When In3GaSb4 (I-42m) is calculated with LDA, the volume is 31.7 Å³/atom.
When GaTe (Fmm2) is calculated with r2SCAN+D3(BJ), the volume is 30.7 Å³/atom. When GaTe (C2/m) is measured, the volume is 29.94 Å³/atom (diffraction).
We ran LDA on orthorhombic Rh₂PdNi₃Ca₆ (Immm) and found that its volume is 18.0 Å³/atom.
We ran HSE06 on rhombohedral Ti₃Si₄C₇ (R3m) (biaxial ε∥ = +2%, (10-10) plane) and found that its volume is 11.7 Å³/atom.
When rhombohedral ZnCuAgSr (R3m) is calculated with r2SCAN+D3(BJ)-ATM, the volume is 22.1 Å³/atom.
When GaAlAsSb (R3m) (-1% biaxial strain in the (0001) plane) is calculated with PBEsol, the volume is 25.5 Å³/atom.
When chalcopyrite CdSiP₂ is calculated with MS-B86bl, the volume is 21.5 Å³/atom.
When monoclinic N₂Se₃O₂ (C2/c) is calculated with r2SCAN+D3(BJ), the volume is 18.1 Å³/atom.
When rhombohedral MoLi₂NaF₆ (R-3) (+3% strain applied along the [0001] axis) is calculated with HSE06, the volume is 12.3 Å³/atom.
We ran HSE06+D3(BJ) on monoclinic ZrHf₂Te₅Se (Cm) and found that its volume is 27.5 Å³/atom.
We ran HSE06 on orthorhombic CuCa₂O₃ (Immm) and found that its volume is 12.5 Å³/atom. As measured, it has a volume of 12.56 Å³/atom (diffraction).
When monoclinic Ge₅C (P2₁) (+3% strain applied along the [010] axis) is calculated with HSE06, the volume is 17.3 Å³/atom.